hydrogen (H) (Pa-3) | PET-OMAD-S+D3(BJ) (machine-learned potential) (remark: without LO-TO splitting) | highest-frequency Γ mode without LO–TO splitting: 4179 1/cm [experimental value: H2 (P63/mmc): highest zone-centre phonon 4150 cm⁻¹ (coherent Raman spectroscopy of the Q1(0) vibron)]
Sc<sub>2</sub>SeP (P6<sub>3</sub>/mmc) | HSE (remark: without LO-TO splitting) | highest-frequency Γ mode without LO–TO splitting: 373 1/cm
Cs<sub>2</sub>TlVSe<sub>4</sub> (I-42m), uniaxial strain ε = -1.5% along [110] | r²SCAN (remark: without LO-TO splitting) | highest-frequency Γ mode without LO–TO splitting: 380 1/cm
Be5Se2Te3 (I-4m2), at 12 GPa | GGA-PBEsol (remark: without LO-TO splitting) | highest-frequency Γ mode without LO–TO splitting: 652 1/cm
WGeSi (C2/m) | SevenNet-l3i5 (machine-learned potential) (remark: without LO-TO splitting) | highest-frequency Γ mode without LO–TO splitting: 389 1/cm
ScZrW<sub>4</sub> (F-43m) | GGA-PBEsol (remark: without LO-TO splitting) | highest-frequency Γ mode without LO–TO splitting: 261 1/cm
Sc<sub>4</sub>PdHg (P4/mmm) | GGA-PBEsol (remark: without LO-TO splitting) | highest-frequency Γ mode without LO–TO splitting: 233 1/cm
L12 ZrPt<sub>3</sub>, (001) in-plane biaxial strain of -0.75% | GGA-PBEsol (remark: without LO-TO splitting) | highest-frequency Γ mode without LO–TO splitting: 183 1/cm